Calculated properties

CsB2TaO6 (space group Pmn2_1), P_O defect (site 1 of 4), site fraction 1/24
functional: SCAN+rVV10
remark: doubtful
calculated largest spacing between adjacent energy levels near the Fermi level: 1.095 eV

AgNCO (space group R-3), Cr substituting for Ag, 1 in 6
functional: r2SCAN+rVV10
calculated largest spacing between adjacent energy levels near the Fermi level: 1.051 eV
calculated gap between the highest occupied and lowest unoccupied levels: 1.051 eV

MgMn2SnO6 (space group R3), S substituting for O (site 1 of 2), 1 in 24
functional: DFT (LDA)
remark: doubtful: the cells may be in different spin or electronic states, so their differences needn't come from the stated change
calculated largest spacing between adjacent energy levels near the Fermi level: 0.351 eV
calculated gap between the highest occupied and lowest unoccupied levels: 0.091 eV

AgAlSiTe4 (space group I-4)
functional: DFT-HSE06
calculated largest spacing between adjacent energy levels near the Fermi level: 1.950 eV
calculated gap between the highest occupied and lowest unoccupied levels: 1.950 eV

rhombohedral CdSnO3, Ta_Cd defect, site fraction 1/8
functional: DFT-PBEsol
calculated largest spacing between adjacent energy levels near the Fermi level: 0.635 eV
calculated gap between the highest occupied and lowest unoccupied levels: 0.000 eV
measured: undoped CdSnO3 (ilmenite, R-3): band gap 3.07 eV

Ga7AlAsSb7 (space group R3m), Sb_Ga (q = 0) defect (site 6 of 7), 48 atoms/cell
functional: M11
calculated largest spacing between adjacent energy levels near the Fermi level: 0.464 eV
calculated gap between the highest occupied and lowest unoccupied levels: 0.000 eV

ilmenite-type ZnSnO3 (space group R-3), Na_Zn defect, site fraction 1/8
functional: DFT-HSE06
calculated largest spacing between adjacent energy levels near the Fermi level: 3.188 eV
calculated gap between the highest occupied and lowest unoccupied levels: 0.000 eV
total spin magnetic moment of the cell: 1 μ_B
maximum atom-resolved spin moment: 0.104 μ_B
measured: undoped ZnSnO3 (R-3): optical gap 3.7 eV (at an unstated temperature, by optical absorption)

Sr2TeI2 (space group P-3m1), Se_Te defect, site fraction 1/7
functional: DD-r2SCANH
calculated largest spacing between adjacent energy levels near the Fermi level: 4.594 eV
calculated gap between the highest occupied and lowest unoccupied levels: 4.594 eV

alpha-PbO, Cd_Pb defect, site fraction 1/16
functional: r2SCANh+SOC
calculated largest spacing between adjacent energy levels near the Fermi level: 2.208 eV
calculated gap between the highest occupied and lowest unoccupied levels: 2.208 eV
measured: undoped PbO (litharge (α, tetragonal), P4/nmm): band gap 1.9 eV

wurtz-stannite Cu2HgSiS4
functional: RS-DDH+SOC
calculated largest spacing between adjacent energy levels near the Fermi level: 1.577 eV
calculated gap between the highest occupied and lowest unoccupied levels: 1.577 eV

Pb3CdS2Te2 (space group Pm)
functional: WC
calculated largest spacing between adjacent energy levels near the Fermi level: 0.244 eV
calculated gap between the highest occupied and lowest unoccupied levels: 0.244 eV

Cd5HgS4Te2 (space group P1)
functional: DFT-HSE06
calculated largest spacing between adjacent energy levels near the Fermi level: 0.864 eV
calculated gap between the highest occupied and lowest unoccupied levels: 0.864 eV

sphalerite (ZnS), Au_Zn defect, with 3.7% gold
functional: DD-RSH-CAM
remark: doubtful: the cells may be in different spin or electronic states, so their differences needn't come from the stated change
calculated largest spacing between adjacent energy levels near the Fermi level: 2.381 eV
measured: undoped ZnS (β, F-43m): band gap 3.54 eV (300 K)

MgB7 (space group C2/m)
functional: RS-DDH
calculated largest spacing between adjacent energy levels near the Fermi level: 2.146 eV
calculated gap between the highest occupied and lowest unoccupied levels: 2.146 eV
measured: MgB7 (Imma): band gap 1.9 eV (single crystal, UV-vis spectroscopy)

scheelite-type BaWO4, Ca_Ba defect, site fraction 1/4
functional: DFT-r2SCAN
calculated largest spacing between adjacent energy levels near the Fermi level: 5.022 eV
calculated gap between the highest occupied and lowest unoccupied levels: 5.022 eV

In6GaP4As3 (space group Cm), neutral As vacancy (next to 1 Ga and 3 In), 42-atom cell
functional: DFT-HSE06
calculated largest spacing between adjacent energy levels near the Fermi level: 0.433 eV
calculated gap between the highest occupied and lowest unoccupied levels: 0.000 eV

SnSSe (space group P6_3mc), Ga_Sn defect, site fraction 1/8
functional: r2SCAN+rVV10
remark: doubtful: the moment doesn't fit the electron count, so bands are partly filled on this k-mesh
calculated largest spacing between adjacent energy levels near the Fermi level: 0.668 eV
calculated gap between the highest occupied and lowest unoccupied levels: 0.000 eV
measured: SnSSe (alloy, P-3m1): band gap 1.59 eV (nanostructure, diffuse reflectance)

KFeTi2O6 (space group C2/c)
functional: HISS
remark: not the ground state
calculated largest spacing between adjacent energy levels near the Fermi level: 4.751 eV
calculated gap between the highest occupied and lowest unoccupied levels: 4.751 eV
maximum atom-resolved spin moment: 4.025 μ_B

Cd4HgS4Te (space group Cm), P_S defect (site 3 of 4), site fraction 1/12
functional: DFT-HSE06
calculated largest spacing between adjacent energy levels near the Fermi level: 0.769 eV
calculated gap between the highest occupied and lowest unoccupied levels: 0.000 eV

Mg2CuTeO6 (space group P1), V_O (q = 0) defect (site 1 of 6), 30 atoms/cell
functional: DFT-HSE06
remark: doubtful
calculated largest spacing between adjacent energy levels near the Fermi level: 2.349 eV

ScAgTe2 (space group R3m)
functional: evGW@r2SCAN
calculated largest spacing between adjacent energy levels near the Fermi level: 1.345 eV
calculated gap between the highest occupied and lowest unoccupied levels: 1.345 eV

MgAl2Se4 (space group P-42m)
functional: DSH
calculated largest spacing between adjacent energy levels near the Fermi level: 3.714 eV
calculated gap between the highest occupied and lowest unoccupied levels: 3.714 eV

β-OsP4 (space group P-1)
functional: DFT-r2SCAN
calculated largest spacing between adjacent energy levels near the Fermi level: 1.470 eV
calculated gap between the highest occupied and lowest unoccupied levels: 1.470 eV
measured: band gap 0.6 eV (h, triclinic, powder, 450 to 500 K, thermal gap, twice the resistivity activation energy, resistivity vs temperature)

Sr3Bi2 (space group R-3c)
functional: DFT-r2SCAN
calculated largest spacing between adjacent energy levels near the Fermi level: 0.970 eV
calculated gap between the highest occupied and lowest unoccupied levels: 0.970 eV

BiSb3S3Te3, Mg_Bi defect in a sheet, site fraction 1/4
functional: DFT-HSE06
calculated largest spacing between adjacent energy levels near the Fermi level: 0.921 eV
calculated gap between the highest occupied and lowest unoccupied levels: 0.000 eV
maximum atom-resolved spin moment: 0.068 μ_B

rhombohedral double perovskite Ba2BiTaO6, Co_Bi defect, site fraction 1/4
functional: r2SCAN+rVV10
remark: doubtful: the moment doesn't fit the electron count, so bands are partly filled on this k-mesh
calculated largest spacing between adjacent energy levels near the Fermi level: 1.039 eV
calculated gap between the highest occupied and lowest unoccupied levels: 0.000 eV
measured: Ba2BiTaO6 (R-3): band gap 3.2 eV (film, 40 nm, optical absorption)

Mg2AgInSe4 (space group I-42m), Ga substituting for In, 1 in 5
functional: TM
calculated largest spacing between adjacent energy levels near the Fermi level: 1.481 eV
calculated gap between the highest occupied and lowest unoccupied levels: 1.481 eV

HfGeO4 (space group I41/a), Ru substituting for Hf, 1 in 4
functional: HSEsol
remark: doubtful
calculated largest spacing between adjacent energy levels near the Fermi level: 2.172 eV

SrLaFeSnO6 (space group Pc)
functional: HISS
remark: not the ground state
calculated largest spacing between adjacent energy levels near the Fermi level: 4.172 eV
calculated gap between the highest occupied and lowest unoccupied levels: 4.172 eV
maximum atom-resolved spin moment: 4.247 μ_B

MgSc6HfN8 (space group C2/m), V_Sc (q = 0) defect (site 1 of 3), 48 atoms/cell
functional: r2SCAN+D3(BJ)-ATM
calculated largest spacing between adjacent energy levels near the Fermi level: 0.998 eV
calculated gap between the highest occupied and lowest unoccupied levels: 0.000 eV

hexagonal perovskite BaNiO3, W_Ni defect, site fraction 1/6
functional: DFT-HSE06
calculated largest spacing between adjacent energy levels near the Fermi level: 2.452 eV
calculated gap between the highest occupied and lowest unoccupied levels: 2.452 eV
total spin magnetic moment of the cell: 2 μ_B
maximum atom-resolved spin moment: 0.832 μ_B

MgCu2SiSe3Te (space group Cm), Ga_Si defect, site fraction 1/4
functional: DFT-PBEsol
calculated largest spacing between adjacent energy levels near the Fermi level: 0.676 eV
calculated gap between the highest occupied and lowest unoccupied levels: 0.000 eV